Computed values

Q: What does WC give for orthorhombic CaZr2Ir2 (space group Fmmm, orthorhombic)?
A: The DOS within ~0.4 eV of EF is 0.662 states/eV per atom.

Q: What does HSE give for cubic FeSeS(001) surface (space group P2_13, cubic) (slab thickness = 13.8 Å)?
A: The specific surface energy is 0.92 J/m².

Task: estimate the SCAN+rVV10 result for orthorhombic SrAuZn2Ge (space group Fmm2, orthorhombic).
Answer: DOS within ~0.4 eV of EF 0.305 states/eV per atom

Q: What does DFT-LDA give for an I substitutional on Te in tetragonal ScPd5Te (space group P4/mmm, tetragonal) (1-in-4 replacement) (remark: doubtful: it includes the strain energy of another functional's geometry)?
A: The substitution energy E_sub is 0.95 eV.

Task: estimate the DFT-LDA result for a S substitutional on N (next to 3 V and 3 Zr) in rhombohedral Zr2Ti2VN5 (space group R3m, rhombohedral) (1-in-20 replacement) (remark: doubtful: the cells may be in different spin or electronic states, so their differences needn't come from the stated change).
Answer: total magnetization of the cell 0.001 Bohr magnetons and maximum atom-resolved spin moment 0.001 Bohr magnetons

Task: estimate the r²SCAN result for orthorhombic TiNbO4(100) surface (space group Pmma, orthorhombic) (slab thickness = 7.8 Å).
Answer: net magnetization 0.17 μ_B/atom

Task: estimate the GGA-PBEsol result for orthorhombic Nb5Ru6Pt(001) surface (space group Immm, orthorhombic) (slab thickness = 19.0 Å).
Answer: specific surface energy 2.74 J/m²

Q: What does EAM (force field) give for rhombohedral Ag2Cu3 (space group R-3m, rhombohedral)?
A: The incompressibility is 142 GPa.

Q: What does r²SCAN give for LiGaSi2O6 clinopyroxene(001) surface (space group C2/c, monoclinic) (slab thickness = 7.4 Å)?
A: The specific surface energy is 1.57 J/m².

Task: estimate the r²SCAN result for a thin film exposing the (101) face of Ti3Ir2Pt (film thickness ca. 11 Å, Miller indices {301} in the underlying tetragonal lattice, Rh substitution at the outermost Ir positions).
Answer: DOS within ~0.2 eV of EF 0.847 states/eV per atom

Task: estimate the HSE12 result for triclinic ScSeS(100) surface (space group P-1, triclinic) (slab thickness = 14.9 Å).
Answer: calculated band gap 1.91 eV

Task: estimate the AM05 result for tetragonal Ti8CuNi2Pt (space group I4/mmm, tetragonal).
Answer: volume per atom 14.7 Å^3/atom

Task: estimate the PBEsol+DMFT result for a thin film exposing the (110) face of TiVCoAl (approximately 8 Å thick).
Answer: highest long-lived on-site d-electron moment in the paramagnetic (PM) phase 2.748 Bohr magnetons and largest instantaneous d-electron local moment 3.098 Bohr magnetons

Task: estimate the GGA-PBEsol result for Heusler MgNi2In(110) surface (slab thickness = 4.3 Å).
Answer: WF 3.85 eV

Q: What does HSE give for cubic ScZrRuFe(110) surface (space group F-43m, cubic) (slab thickness = 6.7 Å)?
A: The WF is 4.25 eV.

Q: What does r²SCAN+D3(BJ) give for Ti3Se2 (space group I4/mmm)?
A: The DOS within ~0.4 eV of EF is 0.552 states/eV per atom.

Task: estimate the GGA-PBEsol result for orthorhombic Ca2PtAu(010) surface (space group Amm2, orthorhombic) (slab thickness = 3.9 Å).
Answer: specific surface energy 0.87 J/m²

Task: estimate the r²SCAN result for Cd2Hg2SeTeS2 (space group Cm).
Answer: unit cell dimension a 7.498 angstrom, unit cell dimension b 4.344 angstrom, c 14.21 angstrom, theoretical density 6.433 g/cm³, mean nearest-neighbor separation 2.616 angstrom and mean bond length at the Te site for 4-fold coordination 2.800 angstrom

Task: estimate the HSE result for monoclinic Ni2Al5(001) surface (space group C2/c, monoclinic) (slab thickness = 9.9 Å).
Answer: DOS within ~0.2 eV of EF 0.289 states/eV per atom

Task: estimate the HSE result for Y4GaAu3 (space group Cm).
Answer: DOS within ~0.4 eV of EF 0.495 states/eV per atom

Task: estimate the GGA-PBEsol result for a Se substitutional on P (9-fold site) in hexagonal CaRu6P4 (space group P-6m2, hexagonal) (1-in-12 replacement).
Answer: substitution energy E_sub 2.12 eV

Task: estimate the PET-MAD-S 1.6 (machine-learned potential) result for a Br substitutional on I in a sheet of La2GeI2 (1-in-14 replacement).
Answer: substitution energy E_sub -0.55 eV

Task: estimate the optPBE-vdW result for TiBr2I (space group Ama2).
Answer: DOS within ~0.4 eV of EF 1.103 states/eV per atom and maximum atom-resolved spin moment 0.145 Bohr magnetons

Q: What does DD-r²SCANH give for Sc substituting for Mg (4-fold site) in Mg2SiO4 (space group Cmc21) (1 in 12)?
A: The calculated largest Eg near the Fermi energy is 5.807 eV, the total magnetization of the cell is 1 Bohr magnetons and the maximum atom-resolved spin moment is 0.805 Bohr magnetons.
In experiments on undoped Mg2SiO4 (Pnma), the optical gap is 8.4 eV (optical absorption and reflectivity).